Simulation summary

hafnium tin sulfide HfSnS4 in P-3m1, No. 164 by PBE+D3(BJ) (remark: without LO-TO splitting) => top zone-centre optical mode 354 cm-1
zinc-blende BeO by PET-MAD-S 1.6 (machine-learned potential) (remark: without LO-TO splitting) => top zone-centre optical mode 735 cm-1 [experiment: BeO (bromellite, P63mc): highest zone-centre phonon 1097 cm⁻¹ (Raman)]
Co3Pt2Ni3 in Pm, +4.5% uniaxial strain along [010], other dimensions held by PBEsol => average nearest-neighbor distance ⟨dNN⟩ 2.476 Å, minimum first-shell distance around Co 2.420 Å, maximum first-shell Co–neighbour separation r_max 2.697 Å
ordered Sn0.25Ge0.5Si0.25O2 in Pmmm, No. 47, -1% uniaxial strain along [010] by HSE06@PBE => computed smallest direct gap 3.038 eV
α-MnS in Fm-3m by PBEsol (remark: not the ground state) => near-Fermi-level density of states (DOS, window half-width ≈ 0.2 eV) 0.624 states/eV per atom, average Fermi velocity 5.867 10⁵ m/s, spin polarization around the Fermi energy -20.49 %, largest atomic spin magnetic moment 3.676 μB [experiment: ordered moment 5 μB (α, for Mn, low temperature, neutron diffraction)]
HgCd2SeTe2 in P3m1, No. 156 by SevenNet-l3i5 (machine-learned potential) (remark: without LO-TO splitting) => top zone-centre optical mode 162 cm-1
delta′-NbN in P6_3/mmc, No. 194 by MS2 => volume per atom 10.6 Å³ per atom [experiment: volume 10.55 Å³/atom (diffraction)]
niobium tin oxide NbSnO4 in P2/c, No. 13 by PBEsol => average nearest-neighbor distance at the 7-coordinate Sn site 2.328 Å
Mn-Ni compound MnNi in P-6m2, No. 187 by PBEsol (remark: not the ground state; doubtful; without LO-TO splitting) => top zone-centre optical mode 309 cm-1
KBa4Sb3O in I4/mcm by r²SCAN+D3(BJ)-ATM => volume per atom 36.1 Å³ per atom
CsGeCl3 in R3m, No. 160 by PET-OMat-S (machine-learned potential) => arithmetic mean of the Voigt and Reuss shear moduli 5.34 GPa, VRH Young's modulus 13.29 GPa, elastic constant C11 16.62 GPa, elastic constant C12 5.39 GPa, elastic constant C13 6.05 GPa, elastic constant C33 11.07 GPa
BiVBr6, sheet, +3% uniaxial strain along a shortest lattice vector, other dimensions held by PBEsol => largest atomic spin magnetic moment 1.869 μB
Sn2Ge5C in P3m1, No. 156 by PBE => near-Fermi-level density of states (DOS, window half-width ≈ 0.2 eV) 0.279 states/eV per atom
tungsten molybdenum tin sulfide W2MoSnS8 in P-6m2, No. 187 by PBE+D3(BJ) => near-Fermi-level density of states (DOS, window half-width ≈ 0.4 eV) 0.079 states/eV per atom
ordered Cd0.5Hg0.5S0.5Te0.5 in P3m1, No. 156, +1% biaxial strain in the (0001) plane by PBEsol => a-axis lattice constant 4.416 Å, lattice parameter c 7.113 Å, ρ 6.532 g cm⁻³, average nearest-neighbor distance ⟨dNN⟩ 2.613 Å, minimum first-shell distance around Te 2.770 Å, maximum first-shell Te–neighbour separation r_max 2.811 Å
C14 TaCr2, at 15 GPa by PBEsol => volume per atom 12.8 Å³ per atom [experiment: TaCr2 (P63/mmc) at ambient pressure: volume 14.11 Å³/atom (diffraction)]
zirconium platinum sulfide ZrPtS4 in P2/m, No. 10, -4.5% biaxial strain in the (100) plane, other dimensions held by PBE+D3(BJ) => E_strained − E_unstrained 42.81 meV atom⁻¹, ⟨σ∥⟩ (tension positive) -8.463 GPa
ordered CsAg2Cl2I0.5Br0.5 in Pm, No. 6, -0.8% uniaxial strain along [001] by PBEsol => E_strained − E_unstrained 0.031 meV atom⁻¹, uniaxial stress (tension positive) -0.035 GPa
Nb-Co-Al compound NbCo2Al in P4/mmm, No. 123, on the lattice of MoCo2Al by LDA => near-Fermi-level density of states (DOS, window half-width ≈ 0.2 eV) 0.675 states/eV per atom, average Fermi velocity 4.180 10⁵ m/s
Pb2TiNbO6 in P4/mmm by r2SCAN (remark: doubtful: it includes the strain energy of another functional's geometry) => heat of formation -2.37 eV per atom
lithium silver chloride Li2AgCl3 in Immm, No. 71 by PBEsol => mh* (harmonic average over directions) 1.332 m_0, arithmetic mean of the Voigt and Reuss shear moduli 15.57 GPa, VRH Young's modulus 41.42 GPa, Voigt-Reuss-Hill Poisson ratio ν_VRH 0.330, speed of sound (longitudinal, polycrystalline) 4.176 km/s
hafnium zirconium vanadium oxide Hf2ZrVO8 in Pmm2, No. 25 by PBE => heat of formation -3.04 eV per atom
indium scandium oxide InScO3 in P3m1, No. 156 by PBEsol (remark: without LO-TO splitting) => top zone-centre optical mode 559 cm-1
Pb2CoZnS4 in P4/mmm, at 3 GPa by WC => near-Fermi-level density of states (DOS, window half-width ≈ 0.2 eV) 0.560 states/eV per atom, spin polarization around the Fermi energy -71.17 %, largest atomic spin magnetic moment 1.310 μB